DFT results

[LDA] hexagonal LiI [No. 194] (remark: without LO-TO splitting): top optical phonon = 284 cm⁻¹ [lab value: LiI (Fm-3m): highest zone-centre phonon 144 cm⁻¹ (film, far-infrared transmission)]
[r2SCAN] cubic ScIrRhGa [No. 216], with the lattice vectors of ScIrCoGa: lowest optical phonon at the zone centre (negative if imaginary) = 185.4 cm⁻¹
[HSE06] tetragonal ZnTiN2 [No. 122], +2.25% [001]/[100] shear strain: calculated smallest direct gap = 3.704 eV
[r2SCAN] trigonal TiVSeTe3 [No. 156]: density of states within about 0.2 eV of the Fermi level = 0.298 states/eV per atom, spin polarisation near the Fermi level = 44.40 %, largest spin moment on one atom = 1.327 μB